Calculated properties

Calculations on ordered Hf0.25Zr0.75N (space group C2/m, no. 12) (+1.6% [010] uniaxial strain) with GGA-PBEsol yield a density of states within about 0.2 eV of the Fermi energy of 0.311 states/eV per atom, an E(ε) − E(0) of 3.340 meV atom⁻¹ and a uniaxial stress σ (positive in tension) of 5.751 GPa. With GLLB-SC, we obtain for Ba2YTaF12 (space group C222, no. 21) (ε = +2% along [010], all other strain components zero) a theoretical band gap of 8.24 eV. With GGA-PBE, we obtain for Pt2Si (space group I4/mmm) (+1.6% biaxial strain in the (110) plane) a theoretical band gap of 0.00 eV. Calculations on ZrSnSSe3 (space group P3m1) (-1.2% biaxial strain in the (0001) plane) with HSE06@PBE yield a theoretical minimum vertical band gap of 1.742 eV. Calculations on Co2HfSi2 (space group I4/mmm, no. 139) (under biaxial strain of -3% in the (001) plane) with GGA-PBE yield a density of states within about 0.2 eV of the Fermi energy of 0.446 states/eV per atom, an E(ε) − E(0) of 28.85 meV atom⁻¹ and an average in-plane normal stress (+ tensile, − compressive) of -11.88 GPa. Calculations on LiNiSiO4 (space group Imma, no. 74) with PBE+U yield a ΔE_f of -2.25 eV atom⁻¹. Calculations on W3FeB8 (space group P3m1, no. 156) with SevenNet-l3i5 (machine-learned potential) (remark: without LO-TO splitting) yield a highest phonon wavenumber at q = 0 (without LO–TO splitting) of 947 cm⁻¹. With DFT-LDA, we obtain for ordered Mg0.25Zn0.75Se (space group P3m1, no. 156) (under biaxial strain of +1.5% in the (0001) plane) an E(ε) − E(0) of 3.658 meV atom⁻¹ and an average in-plane normal stress (+ tensile, − compressive) of 1.799 GPa. Calculations on Sr3RuFeO7 (space group I4mm, no. 107) with PBE+U yield a largest atomic spin magnetic moment of 4.160 Bohr magnetons. Calculations on RuCoNiSi6 (space group P3m1, no. 156) (under biaxial strain of -0.75% in the (0001) plane) with GGA-PBEsol yield a theoretical band gap of 0.00 eV. Calculations on spinel magnesium thioindate with GGA-PBE (remark: doubtful) yield a hole eff. mass (directional harmonic avg.) of 0.762 m_e. With HSE, we obtain for FeCr2S4 (space group Fd-3m) (-1.2% uniaxial strain along [110]) a total magnetic moment per atom of 0.29 μ_B/atom. In the lab, FeCr2S4 (Fd-3m) shows a net moment of 0.269 μB/atom (at 4.2 K, by magnetometry, on a single crystal). Calculations on RuCo4Ni2 (space group Cm, no. 8) with DFT-LDA yield a density of states within about 0.2 eV of the Fermi energy of 1.417 states/eV per atom, a degree of spin polarisation around E_F of -20.39 % and a largest atomic spin magnetic moment of 1.403 Bohr magnetons. With r²SCAN, we obtain for elemental magnesium (space group I4/mmm, no. 139) a density of states within about 0.2 eV of the Fermi energy of 0.389 states/eV per atom, a single-crystal elastic constant C11 of 34.38 GPa, a single-crystal elastic constant C12 of 42.71 GPa, a single-crystal elastic constant C13 of 36.46 GPa, a single-crystal elastic constant C33 of 52.64 GPa and a single-crystal elastic constant C44 of 35.07 GPa. With GFN1-xTB (tight binding), we obtain for GeSi13 (space group R3m, no. 160) (-3% [1-100] uniaxial strain) an E(ε) − E(0) of 7.760 meV atom⁻¹ and a uniaxial stress σ (positive in tension) of -3.727 GPa. With r²SCAN, we obtain for beta-mercury(II) sulfide a volume per atom of 26.2 Å^3/atom. Measurements on it find a volume of 25.05 Å³/atom (diffraction). With GGA-PBEsol, we obtain for ScVInC (space group P-6m2) a ΔE_f of -0.50 eV atom⁻¹. With PBE+U, we obtain for K2ZnCrF7 (space group Imma, no. 74) a unit cell dimension a of 7.621 Å, a length of lattice vector b of 10.75 Å and a length of lattice vector c of 8.105 Å. With r2SCAN+rVV10, we obtain for Sc2GeSiO7 (space group Cm, no. 8) (under biaxial strain of +0.8% in the (001) plane) a theoretical minimum vertical band gap of 5.180 eV. Calculations on chalcopyrite CuGaSe2 (space group I-42d) (-1.6% biaxial strain in the (001) plane) with GGA-PBEsol yield a unit cell dimension a of 5.486 Å, a length of lattice vector c of 11.29 Å, a density ρ of 5.691 g cm⁻³, an average nearest-neighbor distance of 2.386 Å, a d_min(Ga–first shell) of 2.426 Å and a d_max from Ga to its first coordination shell of 2.426 Å. Measurements on unstrained CuGaSe2 (I-42d) find a = 5.61 Å (298 K). Measurements on unstrained CuGaSe2 (chalcopyrite, I-42d) find a density of 5.57 g/cm³ (X-ray density, X-ray diffraction). With MS2, we obtain for trichromium silicide (space group Fm-3m, no. 225) (remark: doubtful) a total magnetic moment per atom of 0.50 μ_B/atom. With r2SCAN+D3(BJ), we obtain for Sb3B5N8 (space group P3m1, no. 156) a density of states within about 0.4 eV of the Fermi energy of 0.082 states/eV per atom. Calculations on ordered In0.25Ga0.25Al0.5N (space group P-6m2, no. 187) (external pressure of 6 GPa) with DFT-LDA yield a hole eff. mass (directional harmonic avg.) of 0.577 m_e. With PBE+rVV10L, we obtain for Mo3CrN4 (space group P-3m1, no. 164) (ε = +1.6% along [1-100], all other strain components zero) a density of states within about 0.2 eV of the Fermi energy of 0.581 states/eV per atom.